Computed values

L11-ordered CuAu by r²SCAN => formation energy from the elements 0.02 eV/atom [measured: CuAu (P4/mmm): formation enthalpy = -18 kJ/mol]
Cu2MgSiTeS3 (Pmn21) by r²SCAN => formation energy from the elements -0.68 eV/atom
ZnTi6Te2 (P-62m) by HSE (remark: doubtful: it includes the strain energy of another functional's geometry) => formation energy from the elements -0.42 eV/atom
GaAl3Ba2Se8 (Pm) by AM05 (remark: doubtful: it includes the strain energy of another functional's geometry) => formation energy from the elements -1.30 eV/atom
HgPbSn4Se6 (C2/m) by r²SCAN => formation energy from the elements -0.39 eV/atom
BiAs3Se6 (P21/m) by LDA (remark: doubtful: it includes the strain energy of another functional's geometry) => formation energy from the elements -0.16 eV/atom
Ni2PtCo5 (Cm) by HSE (remark: doubtful: it includes the strain energy of another functional's geometry) => formation energy from the elements -0.18 eV/atom
beta-RuP4 (P-1) by r²SCAN => formation energy from the elements -0.53 eV/atom
ZnCu2Sr2 (Immm) by PET-OMat-S (machine-learned potential) => formation energy from the elements -0.12 eV/atom
Cd4S3Se (Cm) by GGA-PBEsol => formation energy from the elements -0.60 eV/atom
Sr2NiSbO6 (Fm-3m) by optB88-vdW => formation energy from the elements -2.15 eV/atom
Co4LaCaGe4 (P4/mmm) by GGA-PBEsol => formation energy from the elements -0.57 eV/atom